Computed values

When Li₂Ni₄AlSi (space group P4/mmm, No. 123) is calculated with r2SCAN meta-GGA, the enthalpy of formation is -0.43 eV per atom.

We ran r²SCAN, of the electrons alone, at long wavelengths on RbUO₃Cl (space group P2₁/m, No. 11) and found that its n is 1.822 and its birefringence is 0.349.

When RaBa₂Cl₆ (space group P6̄2m, No. 189) is calculated with r²SCAN+rVV10, the volume per atom is 29.7 Å³/atom.

We ran r2SCAN meta-GGA on CsAgHg₃O₄ (space group P4̄2₁m, No. 113) and found that its net magnetic moment μ is 0.00 Bohr magnetons per atom.

When Li₂AuSb (space group F4̄3m, No. 216) is calculated with r²SCAN+rVV10, the enthalpy of formation is -0.56 eV per atom.

When TbSc₄S₅ (space group C2/m, No. 12) is calculated with r²SCAN with the coupling to phonons, the electronic heat capacity coefficient γel (r2SCAN functional) is 21.15 mJ/(mol K²).

When sodium germanate (space group Cmc2₁, No. 36) is calculated with G0W0@r²SCAN, the smallest vertical quasi-particle gap at the G₀W₀ level with an r²SCAN reference is 6.50 eV and the ΔEg (direct minus fundamental, G0W0 from r²SCAN) is 0.25 eV.

We ran r2SCAN meta-GGA on KInS₂ (space group I4̄2d, No. 122) and found that its theoretical density is 3.13 g cm⁻³.

When La₂MgGe₂ (space group P4/mbm, No. 127) is calculated with r²SCAN+rVV10, from the Fermi surface, the average unscreened plasma frequency is 2.24 eV.

We ran DD-r²SCANH with spin-orbit coupling on CsH₂F₃ (space group C2, No. 5) and found that its offset of the lowest direct gap above the band gap computed with DD-r²SCANH is 0.25 eV.

We ran HSE06 hybrid DFT on TaSbO₄ (space group Cc, No. 9) and found that its computed Eg^dir is 3.88 eV and its computed band gap including spin-orbit coupling is 3.77 eV. As measured, TaSbO4 (phase not stated) has a band gap of 3.7 eV (powder). As measured, TaSbO4 (Pna21) has a band gap of 3.7 eV (powder, diffuse reflectance).

When Cd₂SiS₄ (space group I4̄, No. 82) is calculated with HSE06 hybrid DFT, the computed bandgap is 3.10 eV.

We ran r2SCAN meta-GGA on Y₂(CO₃)₂(SO₄) (space group C2/c, No. 15) and found that its enthalpy of formation is -2.36 eV per atom.

We ran Boltzmann equation in PET-MAD, on a structure that the potential relaxed and DFT didn't on barium zinc tungstate (space group Fm3̄m, No. 225) (temperature: 300) and found that its κC/(κP + κC) at 300 K (phonon BTE, ML potential) is 8 %, its 4-phonon scattering normalised by total scattering for heat-transporting modes at 300 K (phonon Boltzmann equation, MLFF) is 15 % and its cutoff MFP giving half of the total lattice thermal conductivity at 300 K by the BTE with a machine-learned force field is 10.0 nm.

We ran rev-vdW-DF2 on ZrI (space group P-3m1) and found that its enthalpy of formation is -0.55 eV per atom.

When Sr₂Rh₃As (space group R3̄m, No. 166) is calculated with DFT (PBE), the theoretical density is 8.01 g cm⁻³, the formation energy ΔEcp relative to the most competing phases is 10 meV atom⁻¹, the crystal binding energy relative to isolated atoms is 4.41 eV per atom and the N(EF) is 0.53 per eV per atom.